Computed values

Within Meep, on r2SCAN+U with the gap of HSE06, Fe<sub>2</sub>PO<sub>4</sub>Cl (No. 15) is found to have a wire-grid extinction ratio (ER) at λ = 365 nm of 0.0 dB and a wire-grid polarizer transmittance at 365 nm of 96 %.
A (10-12)-oriented surface of SnZr<sub>2</sub>N (No. 194) was studied in r2SCAN meta-GGA, where its E<sub>vac</sub> − E<sub>F</sub> equals 3.57 eV.
Within harmonic phonons (r2SCAN+U, with PBEsol+U's Born charges), Cu2NiSiO5 (C2/m) is found to have a minimum Γ-point optical phonon frequency using r2SCAN with a Hubbard U correction (imaginary modes negative) of 114 1/cm, a r²SCAN+U mean phonon frequency ⟨ω⟩ of 409 1/cm, a vibrational zero-point energy at the r2SCAN+U level of 76.0 meV atom⁻¹, an upper limit of the r²SCAN+U phonon spectrum of 1021 1/cm, a single-axis r.m.s. atomic displacement √⟨u²⟩ of Cu at T = 0 K (r2SCAN with Hubbard U) of 0.0414 angstrom and an average Cu force constant from r2SCAN with a Hubbard U correction of 227.3 N/m.
AlZnPS (No. 160) was studied in HSEsol, where its calculated band gap E<sub>g</sub> equals 2.49 eV.
Measurements on In2ZnSe4 (I-4) find an electronic permittivity of 6.84 (film, nanostructure, transmittance and reflectance). In<sub>2</sub>ZnSe<sub>4</sub> (No. 82) was studied in r2SCAN meta-GGA, where its high-frequency dielectric constant equals 6.87.
Pd2SeS (P-4m2) was studied in r2SCAN+rVV10, where its G equals 15 GPa and its E-modulus equals 44 GPa.
Within PBE0, AlAsO<sub>3</sub> (No. 148) is found to have a V/N of 14.5 Å^3/atom.
sinhalite (AlMgBO<sub>4</sub>) was studied in r2SCAN meta-GGA, where its r2SCAN-BTE κ<sub>l</sub> ∥ a at room temperature equals 11.84 W/(m K), its phonon thermal conductivity along b at room temperature from r²SCAN Boltzmann transport calculations equals 21.83 W/(m K), its c-axis lattice thermal conductivity at room temperature from the Boltzmann transport equation with r2SCAN equals 23.46 W/(m K), its phonon mean free path at 50% cumulative lattice thermal conductivity at room temperature (BTE, r2SCAN) equals 46.4 nm, its isotope-pure κ<sub>ph</sub> at room temperature, averaged over directions (BTE, r2SCAN) equals 19.45 W/(m K) and its proportion of heat-carrying phonon scattering due to four-phonon interactions in an r2SCAN BTE calculation at room temperature equals 3.2 %.